Calculated properties

| compound | symmetry | system | functional | volume per atom [A^3/atom] | experiment |
|---|---|---|---|---|---|
| ordered Cd0.5Zn0.5O | P3m1, trigonal | - | SevenNet-0+D3(BJ) (machine-learned potential) | 14.3 | - |
| rhombohedral PbZrO3 | R3m | - | GGA-PBE | 15.1 | PbZrO3 (Pbam): volume = 14.27 Å³/atom (100 K, diffraction) |
| ordered TaSi0.75Ge0.25 | Pmmm, orthorhombic | - | rev-vdW-DF2 | 16.0 | - |
| GaAl2 | P-3m1, trigonal | - | SCAN | 16.4 | - |
| TaNb2VO10 | P-4, tetragonal | - | GGA-PBEsol | 13.6 | - |
| spinel cadmium gallium oxide | Fd-3m, cubic | ε_biax = +1% in the (001) plane | MACE-MPA-0 (machine-learned potential) | 11.9 | - |
| LiBTe2 | P3m1, trigonal | - | PBE+D3(BJ) | 22.6 | - |
| α-Sn | Fd-3m | +3% uniaxial strain along [111] | PET-MAD-S 1.6 (machine-learned potential) | 36.2 | unstrained Sn (Fd-3m): volume = 34.19 Å³/atom (diffraction) |
| Ta4WC5 | R-3m, rhombohedral | ε_biax = +0.75% in the (0001) plane | r²SCAN | 11.1 | - |
| SnMoO5 | Amm2, orthorhombic | at 5 GPa | GGA-PBEsol | 13.5 | - |
| ordered Si3.5Ge0.5C3 | Cm, monoclinic | at 8 GPa | GFN1-xTB (tight binding) | 12.4 | - |
| Co2Ni3Cu2 | R3m, rhombohedral | ε_biax = -3% in the (0001) plane | EAM (force field) | 10.7 | - |
| CoNiAl2 | P4/mmm | at 6 GPa | EAM (force field) | 12.6 | - |
| TiMoS4 | P2/m, monoclinic | ε_biax = +3% in the (001) plane | LDA | 18.1 | - |
| Y3TaO7 | Cmme, orthorhombic | - | SevenNet-0 (machine-learned potential) | 13.2 | Y3TaO7 (C2221): volume = 13.17 Å³/atom (diffraction) |
| chalcopyrite Ga0.5Al0.5N | - | - | GGA-PBEsol | 10.9 | - |
| LaScBi2O6 | R3, rhombohedral | - | GGA-PBE | 16.0 | - |
| rocksalt cadmium(II) telluride | - | uniaxial [110] strain of -0.75% | GGA-PBEsol | 27.0 | unstrained CdTe (F-43m): volume = 34.01 Å³/atom (diffraction) |
| MnP-type nickel monosilicide | Pnma, orthorhombic | - | GGA-PBE | 12.2 | volume = 12.10 Å³/atom (diffraction) |
| NbSSe | P-3m1, trigonal | - | PBE+D3(BJ) | 19.9 | - |
| ScPb2SbO6 | P4/mmm, tetragonal | ε_biax = +1.2% in the (100) plane | GGA-PBE | 14.0 | - |
| CdZnSSe | P3m1, trigonal | - | LDA | 22.9 | - |
| ScLuO3 | P3m1, trigonal | - | GGA-PBEsol | 11.5 | - |
| HfZrSi2O8 | I-4m2, tetragonal | - | GGA-PBE | 11.1 | - |
| CoNi2Al | R3m, rhombohedral | - | GGA-PBE | 11.6 | - |
| Au2PbSnS5 | P3m1 | - | rev-vdW-DF2 | 21.3 | - |
| Ga2InN3 | P-3m1, trigonal | - | PET-MAD-S 1.6 (machine-learned potential) | 10.5 | - |
| ScPb2TaO6 | Amm2, orthorhombic | ε_biax = +1% in the (001) plane | PET-OMat-S (machine-learned potential) | 14.4 | - |
| Fe5B2Si | I4/mcm, tetragonal | - | PET-OMat-S (machine-learned potential) | 9.7 | - |
| rock-salt CsCl | Fm-3m | at 6 GPa | LDA | 31.6 | CsCl (Fm-3m) at ambient pressure: volume = 43.24 Å³/atom (diffraction) |
| YV2Fe4Si6 | Cmcm, orthorhombic | - | GGA-PBE | 13.4 | - |
| BaCu2O2 | I41/amd, tetragonal | ε_biax = -3% in the (100) plane | CHGNet 0.3.0 (machine-learned potential) | 16.3 | unstrained BaCu2O2 (I41/amd): volume = 16.48 Å³/atom (diffraction) |